DFT results

Task: estimate the PET-MAD-S 1.6 (machine-learned potential) result for Li$_4$Mg$_8$Ga$_3$Ag (Pm$\bar{3}$m, #221).
Answer: energy of formation -0.2 eV per atom

Task: estimate the PBE0@PBE result for Zr$_3$S$_4$Se$_2$ (C2/m, #12).
Answer: calculated smallest direct gap 2.327 eV

Task: estimate the PBE+rVV10L result for a (111)-oriented Nb$_3$Sn surface (Pm$\bar{3}$m, #221) (9.6 Å thin film).
Answer: calculated band gap 0.0 eV
As measured, bulk Nb3Sn (phase not stated) has a band gap of 0 eV (a metal, no gap).

Task: estimate the DFT-PBEsol result for the Br$_{S}$ defect (next to 6 Ca) in BaCa$_2$S$_3$ (P$\bar{3}$m1, #164) (1 out of 12).
Answer: lattice constant a 4.144 Å, lattice constant c 10.31 Å, mean distance from the doped site to its 6 nearest neighbours 3.015 Å and change in volume per atom 0.464 %

Q: What does rSCAN give for the Ir$_{La}^{0}$ defect in LaIrSi$_3$ (I4mm, #107) (25-atom simulation cell)?
A: The density of states within about 0.4 eV of the Fermi level is 0.294 states/eV per atom.

Task: estimate the DFT-PBE result for HfTi$_3$N$_2$ (Amm2, #38) (remark: doubtful: it includes the strain energy of another functional's geometry).
Answer: energy of formation -1.3 eV per atom

Task: estimate the DFT-PBEsol result for Si substituting for Sn in alpha-Sn (Fd-3m) (1 in 32).
Answer: substitution energy 0.4 eV

Task: estimate the PBE+rVV10L result for Mo$_2$S$_3$Se (P$\bar{3}$m1, #164).
Answer: calculated widest gap near the Fermi level 0.558 eV and calculated gap between filled and empty levels 0.558 eV
In the lab, Mo2S3Se (alloy, P63/mmc) shows an optical gap of 1.79 eV (1 layer, photoluminescence).

Q: What does DFT-r2SCAN give for the V$_{C}^{0}$ defect (site 2 of 4) in Ti$_3$Ta$_3$Al$_2$C$_4$ (P3m1, #156) (supercell size: 48 atoms, reference: pure elements)?
A: The defect formation energy is 2.8 eV.

Q: What does DFT-PBE give for the (010) surface of ScAl3N4 (Cm) (6.5 Å film)?
A: The electron affinity is 2.5 eV.

Q: What does PET-OMAD-S+D3(BJ) (machine-learned potential) give for a (110)-oriented tetragonal AgInSe$_2$ surface (8.8 Å thin film)?
A: The surface energy is 0.6 J/m².

Q: What does MACE-MPA-0 (machine-learned potential) give for ScNbGa$_2$Sb$_2$ (Amm2, #38) (remark: without LO-TO splitting)?
A: The top optical phonon is 205 cm⁻¹.

Q: What does DFT (LDA) give for the (111) surface of L12 PtNi3 (Pm-3m) (6.3 Å film)?
A: The work function is 5.6 eV.

Task: estimate the revPBE+D3(BJ) result for Al5P4As (I-4).
Answer: calculated widest gap near the Fermi level 1.550 eV and calculated gap between filled and empty levels 1.550 eV

Q: What does PET-OMat-S (machine-learned potential) give for the Au$_{Pd}$ defect in SrPd$_2$Ge$_2$ (I4/mmm, #139) (1 out of 10)?
A: The substitution energy is 0.6 eV.

Q: What does AM05 give for the V$_{Ba}^{0}$ defect in LiBaF$_3$ (Pm$\bar{3}$m, #221) (40-atom simulation cell)?
A: The net spin moment of the cell is 2 μB and the largest spin moment on one atom is 0.092 μB.

Task: estimate the DFT-PBEsol result for a (110)-oriented B3 ZnO surface (8.1 Å thin film).
Answer: electron affinity 4.8 eV
Experimentally, ZnO (P63mc) has an electron affinity of 4.3 eV.

Q: What does DFT-PBE give for a film with its surfaces parallel to the (010) planes of ZrO$_2$ (roughly 8 angstroms thick)?
A: The lattice constant a is 5.176 Å, the lattice constant b is 5.364 Å, the mean distance to the nearest neighbour is 2.030 Å and the height between the outermost atoms is 6.870 Å.

Task: estimate the DFT-HSE06 result for Cd$_2$ZnTe$_3$ (P3m1, #156).
Answer: calculated smallest direct gap 1.637 eV

Q: What does DFT-PBEsol give for the Cd$_{Mg}$ defect in Mg$_2$Ag (I4/mmm, #139) (1 out of 18) (remark: doubtful)?
A: The substitution energy is 0.0 eV.

Q: What does PET-MAD-S 1.6 (machine-learned potential) give for a (001)-oriented SrTe$_2$ surface (Pa$\bar{3}$, #205) (7.9 Å thin film)?
A: The surface energy is 0.3 J/m².

Task: estimate the DFT-PBEsol result for a (100)-oriented Pd$_4$S surface (P$\bar{4}$2$_1$c, #114) (7.7 Å thin film).
Answer: surface energy 1.6 J/m²

Q: What does PBE0@PBE give for GaS (P6$_3$mc, #186)?
A: The calculated band gap is 2.9 eV.
In the lab, GaS (phase not stated) shows a band gap of 2.53 eV (single crystal, 298 K, indirect).

Q: What does PET-OMat-S (machine-learned potential) give for Al5GaPAs2Sb3 (Pm)?
A: The volume is 26 Å³ per atom.

Q: What does rev-vdW-DF2 give for a nanosheet of Pb$_3$CSe (P3m1, #156) (layer number N = 1)?
A: The density of states within about 0.2 eV of the Fermi level is 0.451 states/eV per atom.

Task: estimate the RPBE result for the (10-11) surface of PdIr (R-3m) (9.4 Å film).
Answer: calculated band gap 0.0 eV

Task: estimate the DFT-PBE result for InGaP$_2$ (R$\bar{3}$m, #166).
Answer: density of states within about 0.2 eV of the Fermi level 0.562 states/eV per atom and mean Fermi velocity 6.653 10⁵ m/s

Task: estimate the MACE-MPA-0 (machine-learned potential) result for CdHgZnTe3 (Cm).
Answer: energy of formation -0.4 eV per atom

Task: estimate the DFT-PBEsol result for Ga$_2$Al$_4$P$_2$SbAs$_3$ (P1, #1).
Answer: energy of formation -0.4 eV per atom

Task: estimate the HSE06@PBE result for SnSi$_3$O$_8$ (Pmmm, #47).
Answer: calculated band gap 4.7 eV

Task: estimate the DFT (LDA) result for RhSn (P2$_1$3, #198).
Answer: volume 17 Å³ per atom
In the lab, it shows a volume of 16.92 Å³/atom (diffraction).

Task: estimate the r2SCAN+D3(BJ)-ATM result for Sn substituting for Ga (site 2 of 2) in In2GaSe3 (P1) (1 in 6) (remark: doubtful: it includes the strain energy of another functional's geometry).
Answer: substitution energy 1.6 eV